Calculated properties

* (211) Nb4CoSi surface (P4/mcc, No. 124): RPBE energy of carbon adsorption with the revised Perdew–Burke–Ernzerhof (RPBE) functional 0.71 eV
* 3R-copper(I) ferrite: HSE net magnetic moment μ 1.25 μB/atom [experiment: saturation moment per atom = 1.25 μB (delafossite, rhombohedral, powder, in a saturating field, 8 K, pulsed-field magnetization)]
* ordered Mg0.8Zn0.2S (I-4m2, No. 119): r²SCAN net magnetic moment μ 0.00 μB/atom
* Y3C2 (P-3m1, No. 164): r2SCAN+D4 G-modulus 30 GPa, Young's modulus 76 GPa